{"formula": "Mg2Ag3Hg", "sg": "P-3m1", "xc": "OFR2", "N(E) within ~0.4 eV of EF [states/eV per atom]": 0.264}
{"formula": "CuBS2", "sg": "I-42d", "xc": "B3LYP", "threshold energy for strong absorption (10 per micrometer) [eV]": 4.466, "reflectance (589 nm) [%]": 20.92, "real refractive index (589 nm)": 2.686, "extinction coefficient at 589 nm": 0.000, "real refractive index (193 nm)": 2.742, "extinction coefficient at 193 nm": 1.926}
{"formula": "Ca2Sn4Se3S3", "sg": "P2/m", "case": "1 + 1 superlattice", "xc": "PET-MAD-S 1.6 (machine-learned potential)", "volume [A^3/atom]": 26}
{"formula": "MoPt2-type Pt2V", "xc": "PET-MAD-S 1.6 (machine-learned potential)", "ΔEf [eV atom⁻¹]": -0.6, "measured": "formation enthalpy -111.6 kJ/mol (direct synthesis calorimetry at 1473 K)"}
{"formula": "MoCrB", "sg": "P4/nbm, tetragonal", "case": "2/2 superlattice", "xc": "DFT (PBEsol)", "N(E) within ~0.4 eV of EF [states/eV per atom]": 0.756, "Voigt–Reuss–Hill shear modulus [GPa]": 167.0, "polycrystalline Young's modulus (Hill) [GPa]": 423.6, "VRH Poisson's ratio": 0.269, "longitudinal sound velocity vl (polycrystalline) [km s⁻¹]": 7.967, "polycrystalline shear wave velocity [km s⁻¹]": 4.482}
{"formula": "ordered Mo0.5W0.5Fe3", "sg": "C2/m, monoclinic", "case": "2/2 superlattice", "xc": "DFT (r2SCAN)", "remark": "doubtful", "net spin moment [Bohr magnetons per atom]": 1.6}
{"formula": "LuY", "sg": "P-6m2, hexagonal", "case": "1/1 superlattice", "xc": "DFT (r2SCAN)", "volume [A^3/atom]": 31}
{"formula": "orthorhombic NiGe", "sg": "Pnma", "xc": "hybrid DFT (HSE06)", "remark": "doubtful: it includes the strain energy of another functional's geometry", "ΔEf [eV atom⁻¹]": -0.3}